Calculated properties

| crystal | symmetry | case | theory | volume [Å³/atom] | observed |
|---|---|---|---|---|---|
| chalcopyrite zinc germanium diarsenide | - | +1.2% (001) biaxial strain | r2SCAN meta-GGA | 23 | unstrained ZnGeAs2 (I-42d): volume 22.40 Å³/atom (diffraction) |
| triclinic BrCuI₃Zn | P1 | - | r2SCAN+D3(BJ) | 33 | - |